First-principles data

compound, space group, case, functional, calculated band gap E_g [eV], experiment
brannerite-type ZnV₂O₆, -, under 8 GPa pressure, hybrid DFT (HSE06), 3.41, "ZnV2O6 (C2/m) at ambient pressure: band gap 2.09 eV (powder, diffuse reflectance)"
chalcopyrite MgSiAs₂, -, -, PBE+D2, 1.26, optical gap 1.83 eV (at an unstated temperature)
orthorhombic ordered Cu₂Sb₀.₂₅As₀.₇₅, Amm2, "biaxial ε_∥ = +1%, (010) plane", DFT-PBE, 0.00, -
tetragonal HfZrSi₂O₈, I-4m2, "biaxial ε_∥ = -3%, (110) plane", DFT-PBEsol, 4.74, -